Simulation summary

As measured, Au (Fm-3m) has a longitudinal speed of sound of 3.28 km/s (fcc, 293 K), a transverse speed of sound of 1.19 km/s (polycrystal) and a Debye temperature of 170 K (fcc, 298 K). Within optB88-vdW, Au in Fm-3m, no. 225 is found to have a speed of sound for longitudinal waves of 3.00 km s⁻¹, a shear wave velocity of 0.955 km s⁻¹ and a θ_Debye of 123 K.